Q: What does hybrid DFT (HSE06) give for Pd₂Li₁₃ (space group P-1, no. 2) (remark: doubtful: it includes the strain energy of another functional's geometry)?
A: The formation energy is -0.18 eV per atom.

Task: estimate the DFT-PBEsol result for In₃AsS₃ (space group Cm, no. 8) (-2.25% (010) biaxial strain).
Answer: strain energy per atom 6.150 meV atom⁻¹ and half-trace of the in-plane stress tensor (compression negative) -1.394 GPa

Q: What does M11 give for GaScAl₂N₄ (space group I-4m2, no. 119)?
A: The theoretical Eg^dir is 8.654 eV.

Q: What does PBEsol+DMFT give for MnFe4Pd2Ni (space group P4/mmm)?
A: The max. long-lived d moment (PM state) is 3.379 μB and the maximum short-time (τ = 0) d-shell moment is 3.592 μB.

Task: estimate the MACE-MPA-0 (machine-learned potential) result for CrPt₅ (space group Cmmm, no. 65).
Answer: V/N 15.2 A^3/atom

Task: estimate the rVV10 result for C₅H₇N₁₁O₆ (space group P-1, no. 2).
Answer: V/N 9.8 A^3/atom
As measured, it has a volume of 9.97 Å³/atom (150 K, diffraction).

Q: What does DFT-PBEsol give for Cs₂La₂OSe₃ (space group P3m1, no. 156)?
A: The electron band mass is 0.67 m_e.

Q: What does MACE-MPA-0 (machine-learned potential) give for Ti₅Cr (space group Cmmm, no. 65)?
A: The formation energy is 0.03 eV per atom.

Q: What does DFT (r2SCAN) give for In₃Al₂P₄Sb (space group R3m, no. 160)?
A: The V/N is 25.3 A^3/atom.

Q: What does DFT (r2SCAN) give for Ba₄Al₆O₁₂Se (space group I-43m, no. 217)?
A: The bulk modulus is 89 GPa.

Task: estimate the r2SCAN+D3(BJ) result for C₈H₁₀ (space group P2₁/c, no. 14) (external pressure of 4 GPa).
Answer: electron band mass 1.47 m_e

Task: estimate the DFT-PBEsol result for Ni₃Pt₄Cu (space group P4/mmm, no. 123) (ε = +3% along [001], all other strain components zero).
Answer: density of states within about 0.2 eV of the Fermi energy 1.395 states/eV per atom, spin polarization P close to the Fermi level -47.52 %, max. atomic spin moment ms 0.718 μB, MAE (positive for easy axis) 0.179 meV atom⁻¹, K_MCA (> 0 for an easy axis) 2.157 MJ/m³ and M_orb for the most magnetic atomic species 0.020 μB

Task: estimate the evGW0@r2SCAN result for MnAl2GeO6 (space group R3).
Answer: theoretical energy gap 4.82 eV

Q: What does HSE06+D3 give for Se2S (space group P21) (at 4 GPa)?
A: The V/N is 22.9 A^3/atom.

Q: What does PET-OMat-S (machine-learned potential) give for TaPtSe₄ (space group P2/m, no. 10) (remark: doubtful: it includes the strain energy of another functional's geometry)?
A: The E − E(P-3m1 order, 0% unlike pairs) is 90.04 meV atom⁻¹.

Task: estimate the DFT-PBEsol result for orthorhombic inverse perovskite Sr₃SiO (-1.2% (001) biaxial strain).
Answer: V/N 24.5 A^3/atom
In the lab, unstrained Sr3SiO (Pnma) shows a volume of 25.54 Å³/atom (diffraction).

Q: What does DFT (r2SCAN) give for MnCo2B4 (space group Immm) (spins 90° spiral)?
A: The max. atomic spin moment ms is 2.087 μB.

Task: estimate the PET-OMAD-S (machine-learned potential) result for Rh3Zn2Bi (space group P-3m1).
Answer: stiffness matrix element C44 33.51 GPa, Poisson's ratio νH in the Hill approximation 0.408, longitudinal acoustic velocity (polycrystalline average) 4.137 km s⁻¹, transverse wave speed cT in a polycrystalline solid 1.633 km s⁻¹ and θD^el 223.7 K

Q: What does r2SCAN-L give for Hf₅ZrC₂P₂ (space group Amm2, no. 38) (+1.5% (100) biaxial strain)?
A: The density of states within about 0.2 eV of the Fermi energy is 0.375 states/eV per atom.

Task: estimate the PBEsol+D3(BJ) result for Cu4InAl (space group C2/m) (remark: doubtful: it includes the strain energy of another functional's geometry).
Answer: formation energy -0.07 eV per atom

Task: estimate the DFT-PBEsol result for Ru₂Co₃Ni₂ (space group R3m, no. 160) (remark: not the ground state).
Answer: formation energy 0.16 eV per atom

Task: estimate the vdW-DF result for KTlO (space group C2/m).
Answer: theoretical Eg^dir 1.584 eV

Task: estimate the hybrid DFT (HSE06) result for In₅AlP₅As (space group P3m1, no. 156) (cell parameters taken from In₅AlP₅Sb).
Answer: theoretical energy gap 1.03 eV

Q: What does DFT (r2SCAN) give for MnB (space group I4₁/amd, no. 141)?
A: The formation energy is -0.47 eV per atom.
When MnB (Pnma) is measured, the formation enthalpy is -75.3 kJ/mol (298 K).

Task: estimate the DFT-PBEsol result for Ca₃MgC₄N₈ (space group R-3m, no. 166).
Answer: directional harmonic mean hole mass ⟨1/mh*⟩⁻¹ 0.881 m_e, arithmetic mean of the Voigt and Reuss shear moduli 21.86 GPa, E_VRH 60.06 GPa, stiffness matrix element C11 110.7 GPa and stiffness matrix element C12 39.32 GPa

Q: What does DFT (LDA) give for MgLi₂SiSe₄ (space group I-42m, no. 121) (remark: doubtful: it includes the strain energy of another functional's geometry)?
A: The formation energy is -0.96 eV per atom.

Task: estimate the TPSSh result for Cs₂HfClBr₅ (space group I4mm, no. 107).
Answer: theoretical Eg^dir 4.233 eV

Task: estimate the DFT-PBEsol result for Ag₃P (space group Pm-3m, no. 221).
Answer: theoretical energy gap 1.10 eV

Task: estimate the DFT (LDA) result for WVS₂Te₂ (space group P-6m2, no. 187) (FM spin arrangement).
Answer: total magnetic moment per atom 0.06 μB/atom

Task: estimate the r2SCAN+D3(BJ) result for Zr₄Pd₅In (space group P4/mmm, no. 123) ([110] axis strained uniaxially by -1%).
Answer: V/N 18.1 A^3/atom

Task: estimate the hybrid DFT (HSE06) result for Pb₄ZnS₄Te (space group I4/m, no. 87) (remark: doubtful: it includes the strain energy of another functional's geometry).
Answer: formation energy -0.47 eV per atom

Task: estimate the GW (G0W0@r2SCAN) result for cinnabar (HgS) (space group P3221) (+4.5% shear strain between [1-100] and [11-20]).
Answer: theoretical energy gap 2.73 eV
As measured, unstrained HgS (cinnabar (alpha), P3121) has a band gap of 2.1 eV (direct).